First-principles data

1. LuNi2Ge2 in I4/mmm: DFT-HSE06 average volume per atom 16 Å³ per atom
2. Zr12In2BiPb in Fm-3: MVS (remark: doubtful: the average over energy may be far from the value at the Fermi level itself, and can even change the other way) average DOS within approximately ±0.4 eV of the Fermi level 1.140 states/eV per atom
3. NaBiCl6 in R-3m: DFT-HSE06 average volume per atom 34 Å³ per atom
4. LiCuZnHfS4 in P222, +2% [010] uniaxial strain: HLE16 conduction-band effective mass 0.76 m_e
5. TaCu in Cmcm: DFT-r2SCAN enthalpy of formation 0.1 eV/atom
6. HfTiAsSb in P6_3mc: DFT-PBEsol minimum optical phonon frequency ω_min at the Γ point (imaginary modes negative) 71.88 1/cm
7. S in I4/mmm, P = 1 GPa: DFT (LDA) average volume per atom 20 Å³ per atom [experiment: S (Fddd) at ambient pressure: volume = 25.52 Å³/atom (diffraction)]
8. ScCsSe2 in R-3m: DFT-HSE06 average volume per atom 29 Å³ per atom
9. IrSbS in P21/c: DFT-r2SCAN volumetric mass density 9.920 g/cm³, avg. NN distance r_NN 2.466 Å, a 6.261 Å, cell parameter along the b axis 6.074 Å, unit-cell parameter c 6.269 Å, angle β between the conventional lattice vectors a and c 103.6 ° [experiment: IrSbS (tolovkite, P213): density = 10.5 g/cm³]
10. TiNb2CrN4 in R3m: DFT-PBEsol average DOS within approximately ±0.2 eV of the Fermi level 0.469 states/eV per atom, spin polarization near the Fermi level 3.69 %, max. atomic spin moment m_s 1.888 Bohr magnetons
11. Ni5SnS2 in I4/mmm: DFT (LDA) average DOS within approximately ±0.2 eV of the Fermi level 0.688 states/eV per atom
12. GeO2 in I4/m: DFT-r2SCAN volumetric mass density 5.077 g/cm³, avg. NN distance r_NN 1.878 Å, a 9.764 Å, unit-cell parameter c 2.871 Å, average distance from the Ge site to its 6 nearest neighbors 1.901 Å [experiment: GeO2 (phase not stated): density = 4.228 g/cm³ (given as specific gravity)]
13. La2Ir4GeSi3 in P-4m2: DFT-PBEsol (remark: doubtful) average DOS within approximately ±0.2 eV of the Fermi level 0.569 states/eV per atom
14. KAlTe2 in P4_2/m: DFT-HSE06 conduction-band effective mass 0.71 m_e
15. Rh3Ni7 in C2/m: DFT-r2SCAN average DOS within approximately ±0.2 eV of the Fermi level 1.135 states/eV per atom, spin polarization near the Fermi level -65.31 %, max. atomic spin moment m_s 0.878 Bohr magnetons
16. Ga2Al4P5As in P3m1, (0001) in-plane biaxial strain of -1.5%: DFT-PBEsol calculated minimum direct band gap 1.718 eV
17. V2GaS4 in I4_1/amd, -1% [110] uniaxial strain: DFT-PBEsol avg. transverse strain ε_T 0.361 %
18. C4H8N2O2Se in P-1, P = 3 GPa: rVV10 average volume per atom 8 Å³ per atom
19. Pd2AgSn in P4/mmm, cell parameters taken from Pd2CuSn: DFT-r2SCAN stiffness matrix element C13 201.2 GPa, stiffness matrix element C33 269.3 GPa, stiffness matrix element C44 86.28 GPa, VRH Poisson's ratio 0.373, v_L (polycrystal) 5.069 km/s, v_t (polycrystal) 2.278 km/s
20. Ag2MnSnS4 in I-4: DFT-PBEsol conduction-band effective mass 0.16 m_e
21. CoFe7 in Fm-3m: MEAM (force field) minimum optical phonon frequency ω_min at the Γ point (imaginary modes negative) 113.2 1/cm
22. BaLi4Sb2 in R-3m, +2.25% [0001]/[11-20] shear strain: PBEsol+D3(BJ) total energy per atom referenced to zero strain 0.489 meV/atom, shear stress 0.440 GPa
23. Cd3PbSeTe3 in P3m1: PET-OMat-S (machine-learned potential) (remark: without LO-TO splitting) highest optical phonon frequency at Γ 159 1/cm
24. Y2Co4Si3P in P4mm, spins alternating (001) planes: SOGGA net magnetic moment μ 0.1 μB/atom